With PET-OMat-S (machine-learned potential), we obtain for Rb2Se3 (Cmc21) (-2.25% uniaxial strain parallel to [010]) a volume per atom of 36 Å^3/atom. Experiment gives unstrained Rb2Se3 (Cmc21) a volume of 34.02 Å³/atom (diffraction). Calculations on Ga (Cmce) (-1.5% biaxial strain in the (001) plane) with PBEsol yield a density of states within about 0.2 eV of the Fermi energy of 0.197 states/eV per atom, a total energy per atom referenced to zero strain of 3.291 meV/atom and a mean in-plane normal stress in the tension-positive convention of -1.884 GPa. With PBE+D3(BJ), we obtain for Nb2WMoSe8 (Imm2) ((010) in-plane biaxial strain of +3%) a volume per atom of 21 Å^3/atom. With GFN1-xTB (tight binding), we obtain for RuCo2NiSi8 (P2/m) ((100) in-plane biaxial strain of -2.4%) a volume per atom of 15 Å^3/atom. With r2SCAN, we obtain for WMo (Cmme) ((001) in-plane biaxial strain of -1.6%) a volume per atom of 15 Å^3/atom. Calculations on TiNi2Cu (Fm-3m) with PBE yield a density of states within about 0.2 eV of the Fermi energy of 0.943 states/eV per atom and a Fermi-surface average of v_F of 3.282 10⁵ m/s. With PBE, we obtain for Dy3V2B2C3 (I4/mmm) a volume per atom of 14 Å^3/atom. With PBEsol, we obtain for orthorhombic platinum monosilicide ((010) in-plane biaxial strain of -0.75%) a volume per atom of 15 Å^3/atom. As measured, unstrained PtSi (Pnma) has a volume of 14.95 Å³/atom (diffraction). With MACE-MPA-0+D3(BJ) (machine-learned potential), we obtain for SrAl2SnO6 (R32) a heat of formation of -2.7 eV/atom. With revPBE, we obtain for Zr2Ta2Si3Ge (Pm) (remark: doubtful: it includes the strain energy of another functional's geometry) a heat of formation of -0.4 eV/atom. Calculations on Ir3PdFe3 (R3) with PBE yield a density of states within about 0.2 eV of the Fermi energy of 1.223 states/eV per atom, a spin polarization near the Fermi level of -2.42 % and a largest local magnetic moment (spin contribution) of 2.533 μB. Calculations on ScCuS2 (P3m1) with PBE yield a volume per atom of 18 Å^3/atom. In experiments on it, the volume is 18.40 Å³/atom (diffraction). With PBE, we obtain for FeVS2Se2 (P-6m2) a total magnetic moment per atom of 0.3 Bohr magnetons per atom. With PBEsol, we obtain for Sc5InN6 (C2/m) a volume per atom of 11 Å^3/atom. Calculations on Hg4SSeTe2 (Cm) (on the lattice of Cd4SSeTe2) with PBEsol (remark: doubtful) yield a density of states within about 0.2 eV of the Fermi energy of 0.056 states/eV per atom. Calculations on MoIrCoNi (Pmmm) (with the lattice vectors of NbIrCoNi) with PBEsol yield a density of states within about 0.2 eV of the Fermi energy of 1.145 states/eV per atom, a Fermi-surface average of v_F of 2.283 10⁵ m/s and a largest local magnetic moment (spin contribution) of 0.000 μB. With r2SCAN, we obtain for Cd3Zn3As4 (P-42m) an a of 6.126 Å, a lattice parameter c of 6.120 Å, a crystal density of 6.022 g/cm^3 and a mean distance to the closest neighbouring atom of 2.606 Å. Calculations on Cd2Mn2SeTe3 (P3m1) with WC yield a volume per atom of 24 Å^3/atom. With RPBE, we obtain for 21R-carborundum (+2% (0001) biaxial strain, out-of-plane dimension fixed) a hole effective mass m_h* harmonically averaged over directions of 0.510 m_e. In the lab, unstrained SiC (alpha, wurtzite, P63mc) shows a hole mass of 1 m_e (300 K). With PET-OMAD-S (machine-learned potential), we obtain for AuSn3 (Fm-3m) a volume per atom of 24 Å^3/atom. Calculations on PbMg3S4 (R3m) (at 3 GPa) with PBEsol yield a volume per atom of 24 Å^3/atom. With r2SCAN, we obtain for TiNb2TaO8 (Pm) ((010) in-plane biaxial strain of -0.8%) a density of states within about 0.4 eV of the Fermi energy of 0.499 states/eV per atom, a total energy per atom referenced to zero strain of 2.061 meV/atom and a mean in-plane normal stress in the tension-positive convention of -2.985 GPa. With PET-MAD-S 1.6 (machine-learned potential), we obtain for HfTi3Si4 (Pmn21) (-0.5% biaxial strain in the (001) plane) a total energy per atom referenced to zero strain of 0.730 meV/atom and a mean in-plane normal stress in the tension-positive convention of -1.539 GPa. Calculations on Ga3AlB2P6 (P-6m2) with PBE+D3(BJ) yield a density of states within about 0.4 eV of the Fermi energy of 0.331 states/eV per atom. With rSCAN, we obtain for InGaSSe (P-6m2) (-2% uniaxial strain along [1-100]) a calculated direct gap E_g,dir of 1.130 eV. Calculations on WMoTe4 (Pmn21) (-0.5% biaxial strain in the (001) plane) with PBE+D3(BJ) yield a density of states within about 0.4 eV of the Fermi energy of 0.323 states/eV per atom, a total energy per atom referenced to zero strain of 0.571 meV/atom and a mean in-plane normal stress in the tension-positive convention of -0.736 GPa. Calculations on Ba2CuO2Cl (R-3m) (-1% biaxial strain in the (0001) plane) with PBEsol yield an a of 4.190 Å, a lattice parameter c of 28.41 Å, a crystal density of 4.678 g/cm^3, a mean distance to the closest neighbouring atom of 2.285 Å, a minimum distance from Cl to its nearest neighbors of 3.283 Å and a longest Cl–neighbour distance in the first coordination sphere of 3.283 Å. In experiments on unstrained Ba2CuO2Cl (R-3m), a = 4.264, c = 28.57 Å (X-ray diffraction). With MACE-MPA-0 (machine-learned potential), we obtain for MgEr (Pm-3m) (remark: without LO-TO splitting) a highest phonon wavenumber at q = 0 (without LO–TO splitting) of 198 cm⁻¹. With PBE0, we obtain for SnSiO4 (C2) a calculated E_gap of 4.9 eV. Calculations on LaAu3InAl (P2/m) with PET-OMat-S (machine-learned potential) (remark: without LO-TO splitting) yield a highest phonon wavenumber at q = 0 (without LO–TO splitting) of 294 cm⁻¹. Calculations on MgCoGeO4 (Imma) (+1% (010) biaxial strain, out-of-plane dimension fixed) with HSE06 yield a calculated E_gap of 3.2 eV. Calculations on Si3Ge7C2 (Cm) with r2SCAN yield a heat of formation of 0.4 eV/atom.